Computed values

DFT-LDA gives CdI2-type ferrous bromide (120° spiral magnetic order) an average DOS within approximately ±0.4 eV of the Fermi level of 1.217 states/eV per atom, a maximum site-projected spin moment of 3.248 μB and a relative energy ΔE (FM start = 0) of 110.1 meV per Fe atom. Measurements on FeBr2 (CdI2-type, P-3m1) find an ordered moment of 4.4 μB (for Fe).
r²SCAN+rVV10 gives V₂Pd (space group Cmmm) an average DOS within approximately ±0.4 eV of the Fermi level of 1.179 states/eV per atom.
r²SCAN predicts that In₃HfRh₈ (space group P3m1) (keeping the Cd₃HfRh₈ lattice) has an average DOS within approximately ±0.4 eV of the Fermi level of 0.844 states/eV per atom.
r²SCAN+rVV10 gives V₃Rh₂ (space group C2/c) an average DOS within approximately ±0.4 eV of the Fermi level of 1.072 states/eV per atom.
r²SCAN predicts that Y6Fe4AgAu (space group I4/mmm) (remark: doubtful: it relaxed to a cell whose proportions differ from the given one's by over 8%) has an average DOS within approximately ±0.4 eV of the Fermi level of 0.878 states/eV per atom, a DOS spin polarization near EF of -27.25 %, a GH of 31.62 GPa, an E_Hill of 81.80 GPa, a c11 of 113.7 GPa and a c12 of 41.06 GPa.
r²SCAN predicts that Sc7BiO4Te8 (space group I4mm) has an average DOS within approximately ±0.4 eV of the Fermi level of 0.170 states/eV per atom.
DFT-LDA gives ordered CrTeBr₀.₅I₀.₅ (space group Pmm2) (opposite spins on successive (010) layers) an average DOS within approximately ±0.4 eV of the Fermi level of 0.365 states/eV per atom and a maximum site-projected spin moment of 2.848 μB.
GGA-PBEsol predicts that Ti₂Mo₈AlNi (space group P1̄) has an average DOS within approximately ±0.4 eV of the Fermi level of 0.969 states/eV per atom, a GH of 76.72 GPa, an E_Hill of 205.5 GPa, a Poisson's ratio (Hill) of 0.340, a longitudinal sound speed in the polycrystalline material of 5.988 km/s and a polycrystalline transverse sound velocity of 2.952 km/s.
GGA-PBEsol gives Ni₉ZnSn₂ (space group P4/mmm) (keeping the Ni₉ZnGa₂ lattice) an average DOS within approximately ±0.4 eV of the Fermi level of 0.949 states/eV per atom, a DOS spin polarization near EF of -16.44 % and a maximum site-projected spin moment of 0.363 μB.
DFT-LDA predicts that ZrAuGa (space group P-6m2) has an average DOS within approximately ±0.4 eV of the Fermi level of 0.444 states/eV per atom.
DFT-LDA predicts that TiW₃S₆Se₂ (space group R3̄m) has an average DOS within approximately ±0.4 eV of the Fermi level of 0.565 states/eV per atom.
r²SCAN+rVV10 predicts that SrFeN₂ (space group Cmce) (+1.5% (100) biaxial strain) has an average DOS within approximately ±0.4 eV of the Fermi level of 0.603 states/eV per atom.
r²SCAN gives Hf₂CN (space group P4/nmm) an average DOS within approximately ±0.4 eV of the Fermi level of 0.171 states/eV per atom and an energy per atom referenced to the Pmm2 atomic arrangement of 11.92 meV/atom.
r²SCAN predicts that Pd3Fe7 (space group C2/m) (spins alternating (010) planes) has an average DOS within approximately ±0.4 eV of the Fermi level of 0.922 states/eV per atom, a maximum site-projected spin moment of 3.126 μB and an energy relative to the ferromagnetically initialized state of 267.4 meV per Fe atom.
r²SCAN gives TiRhP (space group Pnma) an average DOS within approximately ±0.4 eV of the Fermi level of 0.345 states/eV per atom.
GGA-PBEsol predicts that Ti₈Co₃Ag (space group P4/mmm) has an average DOS within approximately ±0.4 eV of the Fermi level of 0.882 states/eV per atom, a DOS spin polarization near EF of 0.57 % and a maximum site-projected spin moment of 0.361 μB.
HSE gives ordered Sc₄.₅Al₁.₅N (space group P3̄m1) (under an applied pressure of 8 GPa) (remark: doubtful: the average over energy may be far from the value at the Fermi level itself, and can even change the other way) an average DOS within approximately ±0.4 eV of the Fermi level of 0.604 states/eV per atom.
GGA-PBEsol predicts that VTi5C6 (space group C2/m) (-0.75% biaxial strain in the (100) plane) has an average DOS within approximately ±0.4 eV of the Fermi level of 0.256 states/eV per atom, an energy difference ΔE with respect to the unstrained lattice of 2.117 meV/atom and a mean biaxial stress (tension positive) of -4.503 GPa.
r²SCAN predicts that CaV₂Se₄ (space group Pnma) (remark: doubtful: the average over energy may be far from the value at the Fermi level itself, and can even change the other way) has an average DOS within approximately ±0.4 eV of the Fermi level of 0.497 states/eV per atom.
optPBE-vdW gives NbV₃Se₆Te₂ (space group P3m1) (keeping the NbZr₃Se₆Te₂ lattice) an average DOS within approximately ±0.4 eV of the Fermi level of 0.602 states/eV per atom, a DOS spin polarization near EF of 21.50 % and a maximum site-projected spin moment of 1.273 μB.
mBEEF gives PuIn₃ (space group Pm3̄m) an average DOS within approximately ±0.4 eV of the Fermi level of 1.397 states/eV per atom and a maximum site-projected spin moment of 5.661 μB.
r²SCAN gives Ta₈Ru₃Zn (space group P4/mmm) (under an applied pressure of 8 GPa) an average DOS within approximately ±0.4 eV of the Fermi level of 0.686 states/eV per atom.
SCAN gives Cu₂GeS₃ (copper germanium sulfide) (space group Cm) (chemically ordered, Cm) an average DOS within approximately ±0.4 eV of the Fermi level of 0.343 states/eV per atom.
rSCAN predicts that Ti₃VAl₂N₂ (space group P3̄m1) (P3̄m1 chemical order, 17% hetero-pairs) has an average DOS within approximately ±0.4 eV of the Fermi level of 0.486 states/eV per atom.